Computed values

## Ba2Cl3F (space group Pmc21, #26)
DFT (PBEsol) results
static relative permittivity: 11.6

## tetratantalum hafnium pentacarbide (HfTa4C5) (space group C2/m, #12)
AM05 results
theoretical E_gap: 0.00 eV

## ScInN2(001) slab (space group I41/amd, #141), 9.1 Å film
WC results
theoretical E_gap: 0.24 eV

## r-BN (space group R3m)
r²SCAN+rVV10 results
lattice constant a: 2.500 Å
crystal density: 2.340 g cm⁻³
nearest-neighbor distance averaged over all atoms: 1.444 Å
average layer spacing d_avg: 3.253 Å
expt.: a = 2.504 Å (rhombohedral), density = 2.25 g/cm³ (rhombohedral)

## MnP-type PdSi (space group Pnma), (100) surface, 8.3 Å film
rev-vdW-DF2 results
remark: doubtful: it includes the strain energy of another functional's geometry
surface energy γ: 1.75 J/m²

## bismuth sulfide iodide (BiSI) (space group Pnma, #62), (010) facet, 8.3 Å film
DFT (PBE) results
conduction band minimum below the vacuum level: 3.82 eV
expt.: BiSI (Pnma): electron affinity = 4.3 eV (film, nanostructure, UPS ionisation energy minus optical gap)

## beta-HgS (space group F-43m), (110) surface, 12.5 Å film
vdW-DF-cx results
ionisation energy: 5.63 eV
expt.: HgS (phase not stated): ionisation energy = 5.9 eV (photoelectric threshold)

## ilmenite-type manganese(II) titanate, neutral manganese vacancy (VMn), 40-atom cell, from the pure elements
DFT (PBEsol) results
remark: doubtful
defect formation enthalpy ΔH_f: 1.72 eV

## WMoTe4 (space group Pmmn, #59)
DFT (PBE) results
theoretical E_gap: 0.76 eV

## HfZrSe4 (space group I-4m2, #119)
PET-OMat-S (machine-learned potential) results
atomic volume: 27.1 Å³/atom

## TaMo(010) slab (space group Cmmm, #65), 14.0 Å film
DFT (PBEsol) results
electron work function: 4.74 eV

## AuPdZn2 (space group Fm-3m)
DFT-LDA results
D(E) averaged from about 0.2 eV below to about 0.2 eV above E_F: 0.308 states/eV per atom
average Fermi velocity: 11.63 10⁵ m/s

## Ba2LaSbO6(010) slab (space group C2/m, #12), 6.1 Å film
PBE+D3(BJ) results
surface energy γ: 1.37 J/m²

## Mg4AsBr3Cl2 (space group P31m, #157), tellurium atom occupying a bromine lattice site (TeBr), 1 in 9
r2SCAN meta-GGA results
unit-cell parameter c: 5.467 Å
average of the 3 shortest interatomic distances from the doping site: 2.913 Å
relative change in volume per atom: 0.958 %

## WMo2Si6 (space group C222, #21)
DFT (PBEsol) results
atomic volume: 13.3 Å³/atom

## InAl2As2Sb (space group Imm2, #44)
PET-OMat-S+D3(BJ) (machine-learned potential) results
remark: without LO-TO splitting
highest-frequency Γ mode without LO–TO splitting: 352 1/cm

## InGaZnO4 (space group R3m), (11-20) surface, 8.2 Å film
r2SCAN meta-GGA results
conduction band minimum below the vacuum level: 4.33 eV

## Al3InN4 (space group P-43m, #215), neutral indium vacancy (VIn), 32-atom cell
r²SCANh results
theoretical largest spacing between adjacent energy levels near the Fermi level: 1.425 eV
theoretical energy of the lowest unoccupied state relative to the highest occupied state: 1.393 eV
total magnetization of the cell: 3 μB
max. atomic spin moment m_s: 0.489 μB

## aluminium sulphide (Al2S3) (space group R-3c, #167), neutral hydrogen at an interstitial site (H_i), 40-atom cell, S-rich
DFT (PBEsol) results
defect formation enthalpy ΔH_f: 2.02 eV

## NiCu4Al5(010) slab (space group Cm, #8), 6.1 Å film
DFT (PBE) results
surface energy γ: 1.39 J/m²

## GaAl4AsP4 (space group I-4)
r2SCAN meta-GGA results
remark: doubtful: it includes the strain energy of another functional's geometry
ΔE_mix vs. I-4 GaAl4As5 and I-4 GaAl4P5: 5.351 meV/atom

## NbVO5(010) slab (space group Cm, #8), 3.7 Å film
DFT (PBEsol) results
surface energy γ: 0.53 J/m²

## Sn5ZnO6 (space group Pmm2, #25), two-dimensional crystal, 2 layers
vdW-DF results
theoretical E_gap: 1.29 eV

## Sc2InAl2N5 (space group Cm, #8), neutral nitrogen vacancy (VN) (next to 2 Al, 2 In and 2 Sc), 30-atom cell
DFT (PBE) results
average outward displacement of the defect's nearest neighbors: 0.034 Å
largest host-atom relaxation distance: 0.210 Å

## Zn2SeTe (space group P3m1, #156)
Stillinger-Weber (force field) results
lowest zone-centre optic mode frequency (negative when imaginary): 76.22 1/cm

## Na3As-type trisodium phosphide(0001) slab, 13.2 Å film
HSE06@PBE results
remark: doubtful: the k-mesh, or the interpolation on it, may be too coarse
theoretical E_gap: 1.10 eV

## Al3InP2AsSb (space group Pmm2, #25)
DFT (PBE) results
average electron effective mass: 0.15 m_0

## GaAl2Sb3(11-20) slab (space group P3m1, #156), 8.7 Å film
DFT (PBEsol) results
surface energy γ: 0.60 J/m²

## YHfZr2 (space group P3m1, #156)
DFT (PBE) results
lattice constant a: 3.306 Å
unit-cell parameter c: 31.63 Å

## boron monoarsenide (BAs) (space group P63/mmc, #194), two-dimensional crystal, 2 layers
HSEsol results
theoretical direct band gap: 0.652 eV
expt.: bulk BAs (F-43m): smallest direct gap = 4.12 eV (298 K, ellipsometry)

## SnMoS4 (space group Cm, #8), two-dimensional crystal, 1 layer
DFT-LDA results
D(E) averaged from about 0.2 eV below to about 0.2 eV above E_F: 0.356 states/eV per atom

## SnBi, (001)-oriented film, about 10 Å thick, with Al for the outermost Sn
r2SCAN meta-GGA results
remark: doubtful
D(E) averaged from about 0.2 eV below to about 0.2 eV above E_F: 0.478 states/eV per atom